{"formula": "Ti₂Fe₄GeSi", "sg": "P4/mmm, #123", "xc": "r²SCAN", "net spin moment [Bohr magnetons per atom]": 0.00}
{"formula": "BeSi2CN2", "sg": "Cmc21", "xc": "HSE", "volume per atom [A^3/atom]": 8.9}
{"formula": "Y₃CuO", "sg": "Cmcm, #63", "xc": "r²SCAN", "ΔH_f [eV per atom]": -1.35}
{"formula": "CrV₃O₉", "sg": "C2/c, #15", "xc": "r²SCAN", "compression modulus [GPa]": 45}
{"formula": "PaF₅ (protactinium pentafluoride)", "sg": "Cmc2₁, #36", "xc": "r²SCAN", "net spin moment [Bohr magnetons per atom]": 0.00}
{"formula": "NaGdZn₆Ni₁₂O₃₂", "sg": "Cm, #8", "xc": "HSE", "mass density [g/cm3]": 5.73, "energy relative to competing phases [meV per atom]": 203}
{"formula": "Zn₅Ga₁₀Ge₅As₆P₁₄", "sg": "P1, #1", "xc": "r²SCAN", "mass density [g/cm3]": 4.53, "energy relative to competing phases [meV per atom]": 7, "cohesive energy of the solid [eV per atom]": 3.38}
{"formula": "Li₄WO₅", "sg": "I4, #79", "xc": "HSE", "theoretical electronic band gap [eV]": 4.77, "experiment": "Li4WO5 (P-1): band gap 4.12 eV (powder, UV-Vis diffuse reflectance)"}
{"formula": "Ba₃Ta₃O₁₀", "sg": "Cmmm, #65", "xc": "r²SCAN", "net spin moment [Bohr magnetons per atom]": 0.00}
{"formula": "Sc8V7O28(NO4)", "sg": "I-42m", "xc": "HSE", "net spin moment [Bohr magnetons per atom]": 0.00}
{"formula": "TaNb₃N₄", "sg": "P6̄m2, #187", "xc": "r²SCAN", "total DOS at the Fermi energy [per eV per atom]": 0.05}
{"formula": "TaW5TcO21", "sg": "P1", "xc": "r²SCAN", "ΔH_f [eV per atom]": -2.25}
{"formula": "HgPaF₇", "sg": "P2₁/m, #11", "xc": "r²SCAN+rVV10", "ΔH_f [eV per atom]": -3.23}
{"formula": "BiScO₄", "sg": "Cmmm, #65", "xc": "r²SCAN", "compression modulus [GPa]": 166}
{"formula": "CsKYSc₈Zr₅N₁₆", "sg": "P2/m, #10", "xc": "r²SCAN", "volume per atom [A^3/atom]": 12.9}
{"formula": "Ag8GeS6", "sg": "Pna21", "xc": "HSE", "theoretical electronic band gap [eV]": 1.53, "experiment": "band gap 1.4 eV (single crystal)"}
{"formula": "AgBi₅Se₈", "sg": "F4̄3m, #216", "xc": "r²SCAN+rVV10", "net spin moment [Bohr magnetons per atom]": 0.00}
{"formula": "Ba₃GeI₂", "sg": "C2/m, #12", "xc": "the study of doping limits (r²SCAN, against HSE06's band edges)", "E_pin(p-type) − E_VBM [eV]": 0.01, "n-type doping limit below the CBM [eV]": -0.80}
{"formula": "BiCuTe", "sg": "P3m1, #156", "xc": "r²SCAN+D4", "ΔH_f [eV per atom]": 0.02}
{"formula": "RhPdCu₂ZnAl₃(110)", "sg": "P4mm, #99", "xc": "r²SCAN", "non-dissociative H₂ adsorption energy with the r2SCAN functional [eV]": -0.39}
{"formula": "Na₂Sr₇O₈", "sg": "R3̄m, #166", "xc": "r²SCAN+rVV10", "compression modulus [GPa]": 88}
{"formula": "Na₄Cu₂Te₂S", "sg": "Cmcm, #63", "xc": "r²SCAN", "volume per atom [A^3/atom]": 27.6}
{"formula": "Ti₂OsIr₂Ge₂(111)", "sg": "F4̄3m, #216", "xc": "r²SCAN", "remark": "may be polar", "E_surf [J m-2]": 1.95}
{"formula": "NaLa₁₀Ru₄Rh₆Si₉", "sg": "I4mm, #107", "xc": "r²SCAN", "mass density [g/cm3]": 6.53, "energy relative to competing phases [meV per atom]": 85, "cohesive energy of the solid [eV per atom]": 5.51, "total DOS at the Fermi energy [per eV per atom]": 0.60}